Calculated properties

SnSiO4 in P21/c, at 5 GPa | DFT-PBEsol | volume 9.6 A^3/atom
Be5Fe2Al4 in C2/m, -1.2% biaxial strain in the (001) plane | SevenNet-l3i5 (machine-learned potential) | volume 11.2 A^3/atom
PbS2Sn in R-3m | DFT-PBE | volume 26.0 A^3/atom
In2N7Sc5 in C2/m, -2.25% (001) biaxial strain | DFT-PBEsol | volume 11.2 A^3/atom
C6Si5Sn in P3m1 | PET-OMat-S (machine-learned potential) | volume 11.4 A^3/atom
CaPbTi2O6 in P4mm, at 7.5 GPa | MACE-MPA-0 (machine-learned potential) | volume 11.8 A^3/atom
Fe5Mo3 in Im-3m, +2.4% (111) biaxial strain | DFT-PBE | volume 13.5 A^3/atom
WC-type MoN in P-6m2, +1.5% biaxial strain in the (0001) plane | PET-OMat-S (machine-learned potential) | volume 10.3 A^3/atom [lab value: unstrained MoN (P63mc): volume = 10.01 Å³/atom (diffraction)]
HfO3Pb in I4/m | PET-OMAD-S (machine-learned potential) | volume 16.8 A^3/atom [lab value: HfO3Pb (Pbam): volume = 14.12 Å³/atom (diffraction)]
Cr3Ga2Nb3 in Pmm2 | DFT-PBE | volume 15.0 A^3/atom
NbO6SnSr2 in Fm-3m | DFT-PBE | volume 14.7 A^3/atom
Al3C5Ti3 in P63/mmc | DFT-PBEsol | volume 10.5 A^3/atom
LaNaO6Zr2 in P4/mmm, at 9 GPa | PET-OMAD-S+D3(BJ) (machine-learned potential) | volume 13.0 A^3/atom
Th2P2SeS in P21/m, at 3 GPa | DFT-PBEsol | volume 21.0 A^3/atom
PbMgSeTe in R3m, at 2 GPa | PET-OMAD-S (machine-learned potential) | volume 25.9 A^3/atom
CCr2NNb2 in P4mm, -3% [100] uniaxial strain | DFT (LDA) | volume 10.8 A^3/atom
OS3Zn4 in Cm | DFT-PBEsol | volume 17.2 A^3/atom
AsCr4LiO8 in I-4m2, -1% (001) biaxial strain | DFT-PBEsol | volume 10.3 A^3/atom
ordered Zr0.5Ti0.5N in P2/m | DFT-PBE | volume 10.9 A^3/atom
HfO2 in C2/m, -1.6% (100) biaxial strain | vdW-DF2 | volume 15.1 A^3/atom [lab value: unstrained HfO2 (P21/c): volume = 11.53 Å³/atom (diffraction)]
Na2GeO2 in C2/c | DFT-PBE | volume 18.4 A^3/atom
ordered Sb2S1.5Se1.5 in Pm | PET-MAD-S 1.6+D3(BJ) (machine-learned potential) | volume 26.1 A^3/atom
Al7Ni in P-6m2 | PET-OMat-S (machine-learned potential) | volume 15.5 A^3/atom
LaScBr4Cl2 in Pm, -1.5% uniaxial strain along [001] | DFT (r2SCAN) (remark: doubtful: the cell may not be fully relaxed) | volume 30.9 A^3/atom